crystal & symmetry & functional & formation energy from the elements [eV per atom] & experimental value \\
\hline
Li$_{2}$OsO$_{5}$ & C2 & r2SCAN+rVV10 & -1.4 & - \\
LaGdAc$_{2}$O$_{6}$ & C2/m & r²SCAN & -3.6 & - \\
CsLiH$_{2}$ & P4/mmm & r²SCAN & -0.2 & - \\
ScMg$_{3}$ & P4/nmm & r²SCAN & 0.0 & - \\
NaSbCl2F4 & P-1 & r2SCAN+rVV10 & -2.2 & - \\
Li3Sr4PdP2 & R3m & r²SCAN & -0.8 & - \\
Y$_{2}$Pt$_{2}$Pb & P4/mbm & r²SCAN & -1.1 & - \\
CdBr & I4/mmm & r2SCAN+rVV10 & -0.7 & - \\
ScGa$_{2}$ & P6/mmm & r²SCAN & -0.6 & - \\
SrPbSnF$_{6}$ & P4/nmm & r2SCAN+rVV10 & -3.1 & - \\
Ir$_{2}$PdPt$_{2}$ & I4/mmm & r²SCAN & 0.0 & - \\
Cs$_{5}$Mo$_{4}$O$_{13}$(OH)$_{3}$ & R3 & r²SCAN & -2.0 & - \\
Th$_{2}$Ni & I4/mcm & GGA-PBE & -0.3 & - \\
hexagonal Laves phase ZrAl$_{2}$ & - & r²SCAN & -0.6 & formation enthalpy = -162 kJ/mol (Knudsen effusion) \\
AgNbO(SeO$_{3}$)$_{2}$ & Cmcm & HSE06+D3 & -1.3 & - \\
LaPdIn & P-62m & r²SCAN & -0.9 & - \\